wolframite-type NiMoO$_4$, uniaxial strain ∥ [010]: +1.6%, transverse dimensions constant
functional: DFT (PBEsol)
largest on-site spin moment: 1.470 μ_B
E$_{strained}$ − E$_{unstrained}$: 1.800 meV atom⁻¹
σ (uniaxial, tension positive): 3.972 GPa
experimental value: unstrained NiMoO4 (C2/m): ordered moment = 1.62 μB (for Ni, 1.5 K, neutron powder diffraction)

PdNiF$_6$ in R$\bar{3}$, #148, FM configuration
functional: r2SCAN0
largest on-site spin moment: 1.791 μ_B

VTiMoS$_6$ in P3m1, #156, using the WTiMoS$_6$ cell parameters
functional: HSEsol
largest on-site spin moment: 1.116 μ_B

RbCrVCl$_6$ in P$\bar{3}$1m, #162
functional: v2-sregTM
largest on-site spin moment: 3.251 μ_B